HfZrO$_{4}$ (hafnium zirconate) (space group P-4m2, no. 115), +2.4% uniaxial strain along [001], other dimensions held; GW (G0W0@LDA); calculated smallest direct gap 6.247 eV
L10 NiCu (space group P4/mmm), +4.5% biaxial strain in the (100) plane, other dimensions held; DFT (PBE); mean Fermi velocity 2.540 10⁵ m/s; energy relative to the unstrained cell 45.49 meV/atom
K$_{5}$AgS$_{3}$ (space group P-62m, no. 189), -3% biaxial strain in the (0001) plane; r2SCAN meta-GGA; calculated smallest direct gap 1.671 eV
Cd$_{6}$SSe$_{3}$Te$_{2}$ (space group P3m1, no. 156); PET-OMat-S+D3(BJ) (machine-learned potential); volume 30.0 Å³/atom
Ga$_{3}$AlAs$_{4}$ (space group Cm, no. 8), -1.5% biaxial strain in the (010) plane; DFT-LDA; energy relative to the unstrained cell 5.060 meV/atom; mean in-plane stress, positive in tension -2.406 GPa
Cd$_{2}$ZnS$_{2}$Se (space group I-4m2, no. 119), +1% biaxial strain in the (001) plane, other dimensions held; DFT (PBEsol); lowest optical phonon at the zone centre (negative if imaginary) 43.85 cm⁻¹
ω-titanium, at 8 GPa; DFT (PBEsol); calculated band gap 0.00 eV; vs measured: Ti (P63/mmc) at ambient pressure: band gap 0 eV (a metal, no gap)
HfWN2 (space group P-6m2); DFT-LDA; formation energy -1.46 eV/atom
MnFe$_{7}$ (space group Cmmm, no. 65); r2SCAN meta-GGA (remark: doubtful: it includes the strain energy of another functional's geometry); formation energy 0.11 eV/atom
LiSbOSe (space group R3m, no. 160); DFT (PBEsol); mean electron effective mass 0.37 m_e
Ta₂TiMoO₈ (space group Imm2); DFT (PBE); net magnetic moment 0.26 μB/atom
Cu$_{2}$NiTi$_{3}$S$_{8}$ (space group R-3m, no. 166), -1.6% biaxial strain in the (0001) plane; CHGNet 0.3.0 (machine-learned potential); volume 17.2 Å³/atom
hexagonal gallium mononitride, started as wurtzite; PBE+D3(BJ); volume 11.5 Å³/atom; vs measured: volume 11.52 Å³/atom (diffraction)
wurtzite indium monophosphide; DFT-LDA; calculated band gap 0.57 eV; vs measured: InP (P63mc): band gap 1.42 eV (nanostructure, 300 K, photoluminescence)
Sr2FeTeO6 (space group Fm-3m); r2SCAN+rVV10 (remark: doubtful); density of states within about 0.2 eV of the Fermi level 0.088 states/eV per atom; spin polarisation near the Fermi level -68.51 %
In$_{4}$AlN$_{5}$ (space group R3m, no. 160); PET-OMAD-S (machine-learned potential); volume 14.5 Å³/atom
wurtzite AlN (space group P63mc); HSE06@PBE; calculated band gap 5.54 eV; vs measured: band gap 6.2 eV (adamantine, 300 K)
Hg$_{3}$Se$_{2}$Te (space group P-3m1, no. 164); r2SCAN meta-GGA; volume 25.3 Å³/atom
CdGeO$_{2}$ (space group Pnma, no. 62); r2SCAN+rVV10; calculated band gap 2.07 eV
NbVZn$_{4}$ (space group P6$_{3}$/mmc, no. 194); DFT (PBE); largest spin moment on one atom 1.090 μB
Hf$_{2}$Nb$_{3}$CN$_{4}$ (space group Cm, no. 8), +3% shear strain between [001] and [010]; optB88-vdW; density of states within about 0.2 eV of the Fermi level 0.364 states/eV per atom
Al$_{3}$PAs$_{2}$ (space group P3m1, no. 156), -2% uniaxial strain along [11-20]; DFT (PBE); mean transverse strain 0.483 %
B2PN, sheet, +3% biaxial strain in its plane; AM05; lowest optical phonon at the zone centre (negative if imaginary) 148.8 cm⁻¹
WN (tungsten mononitride) (space group P6$_{3}$mc, no. 186); DFT (PBE); density of states within about 0.4 eV of the Fermi level 0.394 states/eV per atom